Calculated properties

| crystal | symmetry | case | lab value | theory | remark | computed band-gap energy [eV] |
|---|---|---|---|---|---|---|
| Cu4ZnHgSn2Se6Te2 | Cm | +3% uniaxial strain along [010] | - | HSE03 | - | 0.20 |
| sudovikovite (PtSe2) | - | +0.75% biaxial strain in the (0001) plane | PtSe2 (1T, P-3m1): band gap = 0.62 eV (film, bilayer, scanning tunneling spectroscopy) | rev-vdW-DF2 | - | 0.00 |
| Mn3B4 | Immm | +2% biaxial strain in the (010) plane | unstrained Mn3B4 (Immm): band gap = 0 eV (metallic, no gap) | DFT-r2SCAN | - | 0.00 |
| Sn5S4Se6 | C2/m | - | SnS0.8Se1.2 (alloy, P-3m1): band gap = 1.53 eV (300 K, piezoreflectance) | HSE06+D3(BJ) | - | 1.56 |
| Cs2PdO2 | Immm | - | - | DFT-PBEsol | - | 0.68 |
| CsRb3Pb2Sb4 | Amm2 | on the lattice of CsRb3Pt2Sb4 | - | DFT-HSE06 | - | 0.00 |
| C4Te6 | P2_1/c | - | - | r²SCAN+D3(BJ) | - | 0.36 |
| Cd2SnSe3S | Cm | Cm order with 50% unlike pairs | - | DFT-HSE06 | - | 0.97 |
| BaVAsO6 | P-31c | - | - | DFT-HSE06 | - | 2.99 |
| wurtzite-derived Mg2PN3 | - | +2.4% biaxial strain in the (100) plane, other dimensions held | unstrained Mg2PN3 (Cmc21): band gap = 5.0 eV (powder, diffuse reflectance) | mBEEF | - | 4.16 |
| Cd3Hg2ZnTe6 | P3m1 | - | - | DFT-HSE06 | - | 0.77 |
| WAl5 | R32 | - | - | DFT-HSE06 | - | 0.00 |
| CCl3F3Si | C2/m | at 1 GPa | - | DSH | - | 10.57 |
| AcMnTeO6 | P-31m | - | - | HSE03 | not the ground state | 0.00 |
| PbCdSe2 | I-42d | - | - | DFT-PBEsol | - | 1.18 |
| InAl4AsPSb3 | P1 | - | - | LAK | - | 1.30 |
| VZnGa | P6_3/mmc | - | - | DFT (LDA) | - | 0.00 |
| Zr5Sn2C3 | R-3m | on the lattice of Zr5Zn2C3 | - | DFT-HSE06 | - | 0.00 |
| Mn3CoGa4 | P4/mmm | -1% biaxial strain in the (110) plane | - | PBEsol+DMFT | - | 0.00 |
| Li2SnF6 | P-31m | on the lattice of Li2PbF6 | - | BLYP | - | 4.06 |
| InGa3AsP3 | Amm2 | - | - | MN15 | - | 2.99 |
| SnPtS4 | Imma | - | - | LAK | - | 1.13 |
| RuCuC5N6O | I4mm | - | - | DFT-r2SCAN | doubtful: two programs disagree under PBEsol | 1.84 |
| GeSn6C | R3m | - | - | DFT-HSE06 | - | 0.00 |
| SrLaAgSe3 | C2/m | - | - | HSEsol | - | 1.66 |
| HfSn2SSe5 | P3m1 | - | - | HSE06+D3 | - | 1.36 |
| SrBi2O6 | P-31m | - | optical gap = 2.0 eV (diffuse reflectance) | AM05 | - | 1.44 |
| CuBi2S3F | P2_1/m | +2% uniaxial strain along [010], other dimensions held | - | DFT-HSE06 | - | 0.72 |
| MgTaOs2 | P4/mmm | - | - | DFT-HSE06 | - | 0.00 |
| Sc4IrCu2Zn | R-3m | - | - | DFT-HSE06 | - | 0.00 |
| Cr5B3 | I4/mcm | at 6 GPa | Cr5B3 (I4/mcm) at ambient pressure: band gap = 0 eV (metallic, no gap) | DFT-r2SCAN | - | 0.00 |
| Cd4PbTe5 | R-3m | at 3 GPa | - | DFT-HSE06 | - | 0.00 |